rutile-type chromium dioxide
functional: r2SCAN+rVV10
formation energy: -2.2 eV per atom
expt.: formation enthalpy -599 kJ/mol (298 K, thermochemical tables)

Na2In2GeS6 (Cc)
functional: r2SCAN0
formation energy: -1.0 eV per atom

Nb3Ir (Pm-3n, cubic)
functional: LAK
formation energy: -0.5 eV per atom

phenacite-type germanium nitride
functional: BEEF-vdW, with its ensemble's spread
formation energy: 0.1 eV per atom
expt.: Ge3N4 (phase not stated): formation enthalpy -63 kJ/mol

tetragonal Heusler Rh2FeSn
functional: PBE+D3
formation energy: -0.3 eV per atom

fluorite terbium dioxide (Fm-3m, cubic), 4f electrons in the valence
functional: r2SCAN0
formation energy: -3.2 eV per atom
expt.: formation enthalpy -3.3564 eV/atom (fluorite, 298.15 K)

monoclinic bismuth oxide
functional: hybrid DFT (HSE06)
formation energy: -1.1 eV per atom
expt.: formation enthalpy -577 kJ/mol (298 K)

cubic cesium lead chloride
functional: DFT-PBE
formation energy: -1.6 eV per atom